* Ga on W's site in free-standing monolayer 2H-WS2: DFT-HSE06 (remark: a charge is only barely stable; such values missed their lab check) transition level above valence band (+1/0) 0.09 eV, transition level below conduction band (+1/0) 2.27 eV, transition level relative to the vacuum level (+1/0) -6.02 eV, transition level above valence band (-1/-2) 2.28 eV, transition level below conduction band (-1/-2) 0.08 eV, transition level relative to the vacuum level (-1/-2) -3.83 eV
* zinc-blende gallium arsenide [F-43m], pair made of H in an interstitial position and a vacancy on the Ga sublattice, charge -1, spin 1/2, about Cs symmetry, nucleus: As with 4 Ga at 2.45 to 2.47 Å, 4.14 Å from the atom with the most spin, mean of 2 alike: r²SCAN on HSE06 geometries (remark: probably depends on the cell's size; the isotropic part lacks core polarization; in a test radical the isotropic part was over 25% off the all-electron value) isotropic ⁷⁵As hyperfine coupling a 10.2 MHz, axial ⁷⁵As hyperfine coupling b (A∥ = a + 2b) 10.3 MHz
* clean (0001) surface of ruthenium, (1-ethyl-1,4-cyclohexadiene)(ethylbenzene)ruthenium adsorbed on a full inhibitor layer of 3-hexyne (bound by hexyne → C6H9* + ½ H2; 3.2 per nm²), A = 1.57 nm² per cell: transition-state theory on r²SCAN+rVV10 (remark: not checked against measurements; with estimated vibrations) Arrhenius activation energy of molecular desorption (250 °C) 0.68 eV, log10 of the prefactor of molecular desorption in s⁻¹ (250 °C) 19.1, log10 of the rate constant of molecular desorption in s⁻¹ (150 °C) 10.9, log10 of the rate constant of molecular desorption in s⁻¹ (250 °C) 12.5
* low-density amorphous structure of InGaZnO4 at 5.53 grams per cubic centimetre, In atom (bonded to 5 O; 3.98 Å from the defect) at an O vacancy holding two H (charge +2; as one H on metal and a hydroxyl; the missing O was bonded to 1 In and 2 Ga; nearest metals Ga at 1.7 Å, In at 2.2 Å, Ga at 2.5 Å, Zn at 3.0 Å and Ga at 3.5 Å): DFT-r2SCAN (remark: such values missed their lab check, which had only other elements; a learned potential made the glass; the sign means little, as η is near 1) quadrupole coupling C_Q of ¹¹⁵In -203 MHz, field-gradient asymmetry η 0.98
* wurtzite GaN [P63mc], Pt on Ga's site, charge 0, spin 3/2, about C3v symmetry, nucleus: Pt with 4 N at 2.09 to 2.10 Å, part of the defect and with the most spin: DFT-HSE06 (remark: transition-metal guests' couplings missed their lab check; much of the isotropic part may be the PAW potential's error; the orbital term is left out, and may be large) isotropic ¹⁹⁵Pt hyperfine coupling a -1006 MHz
* (10-14)-oriented NiCl2 surface, reaction NiI* + Cl* + HI(g) → NiI2* + HCl(g) at a top Ni atom (originally bonded to 5 Cl), surface area of 1.44 nm² per cell: rev-vdW-DF2//r²SCAN+rVV10 (remark: not checked against measurements) reaction energy of the ligand's uptake -0.24 eV
* RuAl [Pm-3m], slip by [001] on (100): DFT-r2SCAN slip vector length 2.983 Å
* combined attack by HF(aq) and H3O⁺(aq) on the SiON model cluster Si(NH2)2(OH)-OSiH3 with rupture of the Si–O bond, microsolvated by 3 additional H2O, c(preassociated etchant) = 1 mol/L, associative path: LC-ωPBE-D3(BJ)/SMD//B3LYP-D4 (remark: this method missed its lab check) Gibbs energy of the third intermediate relative to the separated reactants (adduct, 25 °C) -111.0 kJ/mol, Gibbs energy of the fourth intermediate relative to the separated reactants (adduct, 25 °C) -81.7 kJ/mol, Gibbs energy of the fifth intermediate relative to the separated reactants (adduct, 25 °C) -86.8 kJ/mol, Gibbs energy of the sixth transition state relative to the separated reactants (Si-O breaks, 25 °C) -69.4 kJ/mol, Gibbs energy of the product complex relative to the separated reactants (25 °C) -99.8 kJ/mol
* C dangling bond back-bonded to three Si atoms near the interface of SiO2 on the polar faces of 4H-SiC (model 3), distance from interface 2 0.9 Å, within 4H-SiC, (000-1) C-face in contact with SiO2: DFT-HSE06 (remark: one site in one model; one charge is only metastable; this method failed its lab check) transition level above valence band of 4H-SiC (+1/0) -0.23 eV, transition level below conduction band of 4H-SiC (+1/0) 3.37 eV, transition level above valence band of amorphous SiO2 (+1/0) 2.42 eV, transition level below conduction band of amorphous SiO2 (+1/0) 5.06 eV
* IrSi [Pnma], (101) surface, outer planes as cut: Si/Si/Si/Ir2 at depths of 0.0/1.0/1.5/1.7 Å, axes: 5.6 × 3.3 × 6.3 Å: rev-vdW-DF2 (remark: not checked against measurements) work function 5.10 eV; vs measured: IrSi (Pnma): work function 5.08 eV (photoemission in UHV)
* Si0.5Ge0.5(100)-(2×1), with one H on each dimer atom versus amorphous SiO2 with 4.1 OH per nm², initial uptake of methylsilane with no inhibitor, precursor at 10 Pa: transition-state theory on rev-vdW-DF2//r²SCAN+rVV10 (no better than guessing on published processes) (remark: this method missed its lab check on sticking probabilities; first steps on ideal surfaces, not a film's selectivity; one patch of a glass that a learned potential made; the slab has a lower form; this approach missed its lab check on selectivity) log10 of the uptake rate on H-terminated SiGe over that on SiO2 (400 °C) -2.9, log10 of the uptake rate on H-terminated SiGe over that on SiO2 (500 °C) -2.3, log10 of the uptake rate on H-terminated SiGe over that on SiO2 (600 °C) -1.8
* SiCl2I2(a) → SiCl2I(a) + I(a) on the Si-terminated (10-12) face of NbSi2: harmonic transition-state theory on RPBE//rev-vdW-DF2 (remark: the saddle is mainly another motion than the bond's breaking) log10 of the backward rate constant in s⁻¹ (300 °C, per site at unit coverages) -1.2, log10 of the reaction probability per collision from the gas (300 °C) -10.2
* Al(CH3)2Br adsorbed on Al-terminated γ-TiAl(110): r²SCAN+rVV10//rev-vdW-DF2 (remark: the same calculation in rev-vdW-DF2 missed its lab check; the slab's lower magnetic state isn't used) adsorption energy (negative if bound) -1.51 eV, formation energy (against Al(s), HBr(g), CH4(g) and H2(g)) -1.29 eV
* MgO [Fm-3m], interstitial Ni: DFT-r2SCAN distance from the Ni atom to its nearest neighbour, O (charge +3) 1.79 Å, distance from the Ni atom to its nearest neighbour, O (charge +2) 1.76 Å, distance from the Ni atom to its nearest neighbour, O (charge +1) 1.79 Å, distance from the Ni atom to its nearest neighbour, O (charge 0) 1.81 Å
* amorphous HfO2 with 6.7 OH per nm², inhibitor layer of 1,2-ethanedithiol (bound by ethanedithiol + OH* → C2H5S2* + H2O), 1.19 nm² cell, 0.8 molecules per nm²: r²SCAN+rVV10 (remark: one patch of a glass that a learned potential made) mean length of the S-Hf bonds to the surface 2.78 Å, mean Bader charge of a molecule's largest adsorbed fragment -0.62 e, change in the cell's dipole moment from the uninhibited surface (positive if its positive end points outward) 0.07 e Å
* gas-phase reaction Ti(NMe2)4 + H2O → Ti(NMe2)3(OH) + HNMe2: ωB97M(2)//PBE0-D3(BJ) (remark: not checked against measurements) reaction enthalpy at 298 K -49.3 kJ/mol
* rutile titanium dioxide, Ru in an interstitial position: r²SCAN with HSE06 band edges (remark: a lower state may be missing; a charge may not be stable; such peaks were too low in GaN) emission peak if radiative (electron capture at charge +4) 1.11 eV
* reaction Rh(MeCp)(chd)* → Rh(chd)* + (MeCp)* on Rh(111), chd: 1,3-cyclohexadiene: harmonic transition-state theory on rev-vdW-DF2 (remark: this method missed its lab check on barriers; the path may rise further; only an estimate, as no saddle converged) log10 of the forward rate constant in s⁻¹ (200 °C) 8.5, log10 of the forward rate constant in s⁻¹ (300 °C) 9.1, log10 of the forward rate constant in s⁻¹ (400 °C) 9.5, log10 of the backward rate constant in s⁻¹ (300 °C, per site at unit coverages) -8.8, log10 of the reaction probability per collision from the gas (300 °C) 0.0
* Pt2Al [Pnma]: rev-vdW-DF2 volume 14.8 Å³/atom
* amorphous SiO2 with 4.1 OH per nm², intact adsorbed butanal, coverage 0.69 per nm²: r²SCAN on r²SCAN+rVV10 geometries (remark: one small patch, and a learned potential made the glass; the surface is metastable, as it has a lower form; at best metastable, as a reacted form is lower) shift of the vacuum level by the adsorbate (relative to the adsorbate-free surface) 0.21 eV
* trigonal Al3Cu2 [P-3m1]: TASK (remark: not checked against measurements) Fermi surface area summed over both spins 21.2 Å⁻², mean Fermi velocity 11.4 ×10⁵ m/s, density of states at the Fermi level 0.177 states/(eV atom)
* oxidation of the Si–H bond in SiF3-H by peracetic acid in aqueous solution, with 3 extra water molecules treated explicitly, 1 mol L⁻¹ etchant, oxidation via a multistep mechanism: ωB97M-V/C-PCM//B3LYP-D4 (remark: this method missed its lab check; B3LYP-D4 and ωB97M-V disagree, so the saddle may be misplaced; probably too high, as this functional overestimates saddles with a long O-O bond) Gibbs energy barrier at 25 °C (largest rise from the reactants or any minimum reached first) 85.4 kJ/mol, log10 of the Eyring rate per bond in s⁻¹ (25 °C, 1 mol/L of etchant) -2.2
* gas-phase ligand exchange between NbF5 and Al(CH3)2Cl to form NbClF4 and Al(CH3)2F: ωB97X-D3(BJ) Nb-F distance (reacting bond in the first reactant) 1.87 Å, Nb-F Mayer bond order (reacting bond in the first reactant) 0.93, Hirshfeld charge on the Nb in the first reactant 1.16 e, Al-Cl distance (reacting bond in the second reactant) 2.11 Å, Al-Cl Mayer bond order (reacting bond in the second reactant) 1.14, Hirshfeld charge on the Al in the second reactant 0.58 e
* sublimation Cu2(C10H22N3)2(s) → Cu2(C10H22N3)2(g) (C10H22N3 has SMILES CC(C)N=C([N-]C(C)C)NC(C)C), molecular solid, space group: C2/c, formula units per primitive cell: 2: r²SCAN+rVV10//rev-vdW-DF2 (remark: the same calculation in rev-vdW-DF2 missed its lab check on differences between like compounds) static sublimation energy (no vibrations) 153.2 kJ/mol, sublimation enthalpy at 298 K (estimated as the static energy minus 2RT) 148.3 kJ/mol
* S-covered Mo(100) at a coverage of 1.3 S atoms/nm², starting from the clean surface, reaction 1/2 S2(g) → S(surface), surface area of 0.79 nm² per cell: rev-vdW-DF2//r²SCAN+rVV10 (remark: r2SCAN+rVV10 missed its lab check; a rebuilt layer, which a real surface needn't reach; r2SCAN+rVV10's magnetism here may be an artefact) mean reaction energy (from zero up to this coverage) -4.20 eV
* gas-phase dissociative electron attachment e⁻ + TaCl5(NHMe2) → TaCl4(NHMe2)⁻ + Cl: PBE0-D3(BJ)//ωB97X-D3(BJ) (remark: not checked against measurements) thermochemical threshold energy at 0 K 2.23 eV
* triclinic Ga5Rh3 [P-1], r²SCAN geometry, a < b < c setting: LAK + Boltzmann transport with a constant mean free path (remark: not checked against measurements) transverse orbital magnetoresistance Δρ/ρ (averaged over three axes, with field times mean free path at 100 T nm) 2.4 %, transverse orbital magnetoresistance Δρ/ρ (averaged over three axes, with field times mean free path at 1000 T nm) 75 %, longitudinal orbital magnetoresistance Δρ/ρ (averaged over three axes, with field times mean free path at 100 T nm) 0.88 %, longitudinal orbital magnetoresistance Δρ/ρ (averaged over three axes, with field times mean free path at 1000 T nm) 17 %
* Au self-diffusion along the Σ7 (321)[-111] symmetric tilt grain boundary in fcc Au: DFT-r2SCAN (remark: this method missed its lab check) activation energy including any defect formation (along [-111]) 0.53 eV, activation energy including any defect formation (along [1-45]) 0.70 eV
* cubic nickel monoaluminide (NiAl) [Pm-3m], N in an interstitial position, lowest-energy site, N coordinated by 2 Ni and 4 Al: DFT-r2SCAN shortest N-Ni distance 1.85 Å, shortest N-Al distance 1.98 Å, distance of N from the nearest ideal Ni site 1.43 Å
* reaction Cu(hfac)2* → Cu(CF3C(O)CC(CF3)O)(hfac)* + H* on Al-terminated θ-CuAl2(001) precovered with 3.8 CH3 per nm², 1.83 nm² cell, hfac: hexafluoroacetylacetonate: r²SCAN+rVV10//rev-vdW-DF2 (remark: the same calculation in rev-vdW-DF2 missed its lab check on clean surfaces' barriers; the surface itself rearranges; the search may have missed a lower arrangement of the layer) energy of the transition state relative to the gas-phase reactant -3.64 eV
* a free-standing (011) film of 8 cation layers cut from polar orthorhombic (Pca21) Hf0.5Zr0.5O2, polar axis c, Hf and Zr in alternate planes, 1×2 cell, with 1 × (F⁻ added on the positive face and O replaced by F on the negative face) per 75 Å² cell: r²SCAN+rVV10 (remark: not checked against measurements) mean bond length in cation layer 7 (counted from the polarization's positive face) 2.129 Å, mean bond length in cation layer 8 (counted from the polarization's positive face) 2.065 Å
* a-Al2O3 (7.2 OH/nm²), reaction O-H* + HfCl4 → O-HfCl3* + HCl at a full inhibitor layer of aniline (bound by aniline + OH* → C6H6N* + H2O; 4.5 per nm²), A = 1.11 nm², P = 10 Pa: transition-state theory on HSE06-D3(BJ)//r²SCAN+rVV10 (remark: not checked against measurements; from a constrained structure, not a true saddle; one patch of a glass that a learned potential made; other bonds change too; the final products' energy is unknown; the slab has a lower form; with estimated vibrations) log10 of the net rate per site in s⁻¹, ignoring competing reactions (150 °C) -55.0, log10 of the net rate per site in s⁻¹, ignoring competing reactions (250 °C) -44.5, log10 of the net rate per site in s⁻¹, ignoring competing reactions (350 °C) -37.4